DFT results

| Crystal | Space group | System | Theory | Result | experiment |
|---|---|---|---|---|---|
| Nb2CO | R-3m | - | PBEsol | a-axis lattice constant 3.153 Å; length of lattice vector c 15.63 Å; crystal density 7.916 g/cm^3; mean distance to the closest neighbouring atom 2.189 Å; mean separation ⟨d⟩ between carbon and its 6 closest neighbors 2.134 Å | - |
| GeBi2Te4 | - | two-dimensional (2D) nanosheet, two layers, parallel, Te over Bi | rev-vdW-DF2 | a-axis lattice constant 4.337 Å; mean distance to the closest neighbouring atom 3.040 Å; thickness between the outermost atoms 25.22 Å; centre-to-centre interlayer spacing 14.15 Å | - |
| trigonal NbTaCN | P3m1 | - | r2SCAN | a-axis lattice constant 2.999 Å; length of lattice vector c 5.731 Å; crystal density 11.15 g/cm^3; mean distance to the closest neighbouring atom 2.239 Å; mean separation ⟨d⟩ between niobium and its 6 closest neighbors 2.253 Å | - |
| ordered GaSe0.5S0.5 | - | two-dimensional (2D) nanosheet, two layers, parallel, S over Ga | PBE+D3(BJ) | a-axis lattice constant 3.680 Å; mean distance to the closest neighbouring atom 2.409 Å; thickness between the outermost atoms 12.53 Å; centre-to-centre interlayer spacing 7.808 Å | - |
| B2CTe | - | two-dimensional (2D) nanosheet, two layers, turned 180°, B over Te | rev-vdW-DF2 | a-axis lattice constant 3.069 Å; mean distance to the closest neighbouring atom 1.800 Å; thickness between the outermost atoms 9.341 Å; centre-to-centre interlayer spacing 6.224 Å | - |
| PbBr2 | - | sheet, two layers, parallel, Br over Br | rev-vdW-DF2 | a-axis lattice constant 4.387 Å; mean distance to the closest neighbouring atom 3.056 Å; thickness between the outermost atoms 10.65 Å; centre-to-centre interlayer spacing 7.231 Å | - |
| PbI2 | - | sheet, two layers, parallel, I over a deeper I | PBE+D3(BJ) | a-axis lattice constant 4.549 Å; mean distance to the closest neighbouring atom 3.241 Å; thickness between the outermost atoms 10.81 Å; centre-to-centre interlayer spacing 7.013 Å | - |
| GaAlAs2 | P3m1 | - | PBEsol | a-axis lattice constant 3.997 Å; length of lattice vector c 6.578 Å; crystal density 4.499 g/cm^3; mean distance to the closest neighbouring atom 2.451 Å; mean separation ⟨d⟩ between arsenic and its 4 closest neighbors 2.454 Å | - |
| tetragonal ordered Zn0.5Cd0.5O | P4/mmm | - | PBEsol | a-axis lattice constant 3.205 Å; length of lattice vector c 4.518 Å; crystal density 7.505 g/cm^3; mean distance to the closest neighbouring atom 2.259 Å; mean separation ⟨d⟩ between zinc and its 6 closest neighbors 2.264 Å | - |
| TiTe2 | - | sheet, two layers, parallel, Te over Ti | PBE+D3(BJ) | a-axis lattice constant 3.661 Å; mean distance to the closest neighbouring atom 2.752 Å; thickness between the outermost atoms 10.30 Å; centre-to-centre interlayer spacing 6.763 Å | - |
| Zn3S2Se | R3 | - | PBEsol | a-axis lattice constant 6.665 Å; length of lattice vector c 18.96 Å; crystal density 4.633 g/cm^3; mean distance to the closest neighbouring atom 2.339 Å; mean separation ⟨d⟩ between zinc and its 4 closest neighbors 2.362 Å | - |
| rock-salt CdS | - | - | r2SCAN | a-axis lattice constant 5.460 Å; crystal density 5.896 g/cm^3; mean distance to the closest neighbouring atom 2.730 Å; mean separation ⟨d⟩ between cadmium and its 6 closest neighbors 2.730 Å | a = 5.464 Å (powder); CdS (hexagonal, P63mc): density 4.82 g/cm³ (298 K) |